Calculated properties

| Crystal | Space group | Case | Theory | V/N [Å³ per atom] | measured |
|---|---|---|---|---|---|
| Mo2C | Pbcn | +3% uniaxial strain along [100] | DFT (PBE) | 12.6 | - |
| wurtzite GaAs | P63mc | - | GFN1-xTB (tight binding) | 24.1 | GaAs (F-43m): volume 22.59 Å³/atom (diffraction) |